{"formula": "Cs3GdCl6", "sg": "P-31c", "xc": "GGA-PBE", "theoretical least direct gap [eV]": 3.04}
{"formula": "NaCuS2", "sg": "P4/nmm", "xc": "HSE06", "theoretical least direct gap [eV]": 0.83}
{"formula": "Br₃GeNa", "sg": "No. 36", "xc": "r2SCAN+rVV10", "theoretical least direct gap [eV]": 2.99}
{"formula": "PdS₆Ta₂", "sg": "No. 12", "xc": "HSE06+D3", "theoretical least direct gap [eV]": 0.60, "density [g/cm³]": 6.71, "energy above competing phases [meV/atom]": -25}
{"formula": "CsCu₃Te₂", "sg": "No. 164", "xc": "HSE06", "theoretical least direct gap [eV]": 2.15}
{"formula": "LiP₂Se₆Y", "sg": "No. 163", "xc": "HSE06", "theoretical least direct gap [eV]": 2.69}
{"formula": "Ba2LuUO6", "sg": "Fm-3m", "xc": "r2SCAN+U", "theoretical least direct gap [eV]": 2.89}
{"formula": "Li5TlO3", "sg": "P3m1", "xc": "r2SCANh", "theoretical least direct gap [eV]": 2.56, "density [g/cm³]": 4.80, "energy above competing phases [meV/atom]": 53}
{"formula": "Br₅F₂KMo₂", "sg": "No. 5", "xc": "HSE06", "theoretical least direct gap [eV]": 3.49}
{"formula": "Sr3Al2P4", "sg": "C2/c", "xc": "HSE06", "theoretical least direct gap [eV]": 1.97}
{"formula": "AuNa₃Te₂", "sg": "No. 167", "xc": "HSE06", "theoretical least direct gap [eV]": 3.11}
{"formula": "Mg₂P₂SnTe", "sg": "No. 1", "xc": "r2SCANh", "theoretical least direct gap [eV]": 2.13, "density [g/cm³]": 3.60}
{"formula": "boron oxyfluoride", "sg": "No. 173", "xc": "r2SCAN+rVV10", "theoretical least direct gap [eV]": 9.92}
{"formula": "CaF₃Tl", "sg": "No. 161", "xc": "HSE06", "theoretical least direct gap [eV]": 5.72, "density [g/cm³]": 5.57, "energy above competing phases [meV/atom]": 21}
{"formula": "Rb2CoCrO4", "sg": "I-4", "xc": "r²SCAN", "theoretical least direct gap [eV]": 0.54}
{"formula": "perovskite YMO", "measured": "YMnO3 (P63cm): optical gap 1.35 eV (powder, absorption edge)", "xc": "r2SCAN+U", "theoretical least direct gap [eV]": 0.53}
{"formula": "Cs₂F₆InLi", "sg": "No. 225", "xc": "PBE0", "theoretical least direct gap [eV]": 8.52, "density [g/cm³]": 4.96, "energy above competing phases [meV/atom]": 35}
{"formula": "AuCl₂Tl", "sg": "No. 62", "xc": "HSE06", "theoretical least direct gap [eV]": 3.63}
{"formula": "Ba₂HgO₆W", "sg": "No. 87", "xc": "r²SCAN", "theoretical least direct gap [eV]": 2.69}
{"formula": "Br₇HgMnW", "sg": "No. 5", "xc": "r2SCAN+U+rVV10", "theoretical least direct gap [eV]": 2.55}
{"formula": "yttrium orthoaluminate", "sg": "No. 140", "xc": "HSE06", "theoretical least direct gap [eV]": 5.31}
{"formula": "MgMn₅Te₈", "sg": "No. 164", "xc": "HSE06", "theoretical least direct gap [eV]": 0.49}
{"formula": "indium monosulfide", "sg": "No. 166", "measured": "InS (orthorhombic, Pnnm): smallest direct gap 2.58 eV (single crystal, 10 K, optical absorption)", "xc": "r2SCAN+rVV10", "theoretical least direct gap [eV]": 1.10}
{"formula": "sodium hydrogen selenide", "sg": "No. 151", "xc": "HSE06", "theoretical least direct gap [eV]": 3.32}